Task: estimate the DFT (LDA) result for Fe4Co5Al3 (space group Imm2, #44).
Answer: density of states within about 0.4 eV of the Fermi energy 0.645 states/eV per atom, electron spin polarization in an energy window around EF -14.24 % and largest single-site spin moment (m_max) 2.533 μ_B

Q: What does r2SCAN+rVV10 give for a neutral missing aluminum atom (site 2 of 3) in NbRu5NiAl5 (space group I-4m2, #119) (24-atom cell)?
A: The density of states within about 0.4 eV of the Fermi energy is 0.555 states/eV per atom.

Q: What does DFT-r2SCAN give for neutral rhodium on the niobium site (8-fold site) in Nb6WRh (space group I4/mmm, #139) (32-atom cell)?
A: The density of states within about 0.4 eV of the Fermi energy is 0.763 states/eV per atom.

Q: What does DFT-PBEsol give for Sn3Ge3Si (space group Imm2, #44)?
A: The density of states within about 0.4 eV of the Fermi energy is 0.092 states/eV per atom.

Task: estimate the r2SCAN+D3(BJ) result for TiNb (space group I4/mmm, #139).
Answer: density of states within about 0.4 eV of the Fermi energy 1.555 states/eV per atom

Q: What does r2SCAN-L give for Nb9Pd25Ge2 (space group C2, #5) (far pair)?
A: The density of states within about 0.4 eV of the Fermi energy is 0.615 states/eV per atom.

Q: What does r2SCAN+SOC give for the neutral nitrogen interstitial in Hf6FeGe2 (space group P31m, #157) (27-atom cell)?
A: The density of states within about 0.4 eV of the Fermi energy is 0.715 states/eV per atom.

Q: What does v2-sregTM give for Sn substituting for Ge (4-fold site) in GeS (space group Amm2) (1 in 12)?
A: The density of states within about 0.4 eV of the Fermi energy is 0.072 states/eV per atom.

Task: estimate the HSE12s result for Ba5Ag3 (space group Fmmm, #69).
Answer: density of states within about 0.4 eV of the Fermi energy 0.859 states/eV per atom

Q: What does MS-B86bl give for gallium substituting for aluminum (10-fold site) in PdAl2 (space group Pnma, #62) (1 in 16)?
A: The density of states within about 0.4 eV of the Fermi energy is 0.214 states/eV per atom.

Task: estimate the DFT-PBEsol result for bismuth substituting for molybdenum (site 3 of 3) in Mo7CrN8 (space group P3m1, #156) (1 in 14).
Answer: density of states within about 0.4 eV of the Fermi energy 0.473 states/eV per atom, electron spin polarization in an energy window around EF -5.16 %, total spin moment ms of the cell 1.301 μ_B and largest single-site spin moment (m_max) 0.981 μ_B

Q: What does OFR2 give for Co (space group Fm-3m)?
A: The density of states within about 0.4 eV of the Fermi energy is 1.019 states/eV per atom, the electron spin polarization in an energy window around EF is -71.55 % and the largest single-site spin moment (m_max) is 1.665 μ_B.
As measured, Co (cubic close-packed (fcc), nanocrystalline, Fm-3m) has an ordered moment of 1.8 μB (film, 21.6 nm, for Co, 300 K, SQUID magnetometry).

Task: estimate the HISS result for a neutral missing titanium atom in TiTa3Nb2C3 (space group P3m1, #156) (36-atom cell).
Answer: density of states within about 0.4 eV of the Fermi energy 0.275 states/eV per atom

Task: estimate the DFT-PBEsol result for a neutral Fe vacancy (site 2 of 4) in Ti3Fe8Al (space group R3m) (36-atom cell) (remark: doubtful).
Answer: density of states within about 0.4 eV of the Fermi energy 0.968 states/eV per atom, electron spin polarization in an energy window around EF -4.15 %, total spin moment ms of the cell 27.62 μ_B and largest single-site spin moment (m_max) 1.654 μ_B

Task: estimate the DFT-r2SCAN result for Al substituting for Ir (site 2 of 2) in Pu2Ir (space group P31m) (1 in 9).
Answer: density of states within about 0.4 eV of the Fermi energy 1.921 states/eV per atom, electron spin polarization in an energy window around EF 67.93 %, total spin moment ms of the cell 100.6 μ_B and largest single-site spin moment (m_max) 5.423 μ_B

Task: estimate the r2SCAN+SOC result for Al substituting for Si (3-fold site) in Sc2FeSi2 (space group C2/m) (1 in 12).
Answer: density of states within about 0.4 eV of the Fermi energy 0.599 states/eV per atom

Task: estimate the DFT-r2SCAN result for Ca3TaNb3N8 (space group R-3m, #166).
Answer: density of states within about 0.4 eV of the Fermi energy 0.245 states/eV per atom

Task: estimate the DFT-r2SCAN result for Mg7In2Ga2 (space group C2/m, #12).
Answer: density of states within about 0.4 eV of the Fermi energy 0.332 states/eV per atom

Q: What does DFT-PBEsol give for Mn substituting for Ti in Ca2TiIr3 (space group P63/mmc) (1 in 6)?
A: The density of states within about 0.4 eV of the Fermi energy is 0.721 states/eV per atom, the electron spin polarization in an energy window around EF is -0.52 %, the total spin moment ms of the cell is 2.638 μ_B and the largest single-site spin moment (m_max) is 2.848 μ_B.

Task: estimate the optB88-vdW result for Y5Ga2Ge2 (space group Cm).
Answer: density of states within about 0.4 eV of the Fermi energy 0.715 states/eV per atom

Q: What does r2SCAN+SOC give for Mg6LaCu2 (space group P4/mmm)?
A: The density of states within about 0.4 eV of the Fermi energy is 0.503 states/eV per atom.

Q: What does vdW-DF3-opt2 give for TaNbC2 (space group R3m, #160)?
A: The density of states within about 0.4 eV of the Fermi energy is 0.350 states/eV per atom.

Q: What does DFT-HSE06 give for lanthanum substituting for scandium in Sc3O (space group R-3c, #167) (1 in 24)?
A: The density of states within about 0.4 eV of the Fermi energy is 0.700 states/eV per atom.

Q: What does DFT (LDA) give for lead substituting for arsenic in Ti2NiAs (space group P-1, #2) (1 in 8)?
A: The density of states within about 0.4 eV of the Fermi energy is 0.927 states/eV per atom.